Calculated properties

Compound; Symmetry; Case; Theory; Remark; Result; experimental value
GeZnSn2O6; R3, rhombohedral; -; PBEsol; -; mean atomic volume 14.8 Å3/atom; -
Ba2CuMnF9; P2_1, monoclinic; -; PBE+U; -; mean atomic volume 15.6 Å3/atom; -
anatase (titania); -; -; SevenNet-l3i5 (machine-learned potential); -; mean atomic volume 11.7 Å3/atom; volume = 12.01 Å³/atom (diffraction)
rock-salt VC; Fm-3m; -; PBE; -; "second-order elastic constant C44 195.9 GPa; polycrystalline Poisson's ratio ν (Hill average) 0.213; longitudinal wave speed c_L in a polycrystal 10.13 km s⁻¹; shear sound speed (polycrystalline) 6.118 km s⁻¹; Debye temperature from elastic constants 969.2 K"; Poisson's ratio = 0.22 (cubic)
Gd3FeGaS7; P6_3, hexagonal; -; PBE+U; -; net magnetization 0.00 μB/atom; -
MgGeSn2O6; R3, rhombohedral; -; PBE+U; -; harmonic mean of the directional hole effective masses 1.912 mₑ; -
WSSe; -; sheet, +2% uniaxial strain along a shortest lattice vector; r2SCAN; -; "a 3.314 Å; b lattice parameter 5.588 Å; average nearest-neighbor distance 2.443 Å; thickness excluding van der Waals radii 3.413 Å; shortest S–neighbor distance in the first coordination shell 2.397 Å; first-shell S bond distance (max.) 2.420 Å"; -
Pb3HfNb2O9; Cmmm; +2.4% biaxial strain in the (001) plane, other dimensions held; PBE; doubtful; ΔE vs. the undeformed cell 18.95 meV atom⁻¹; -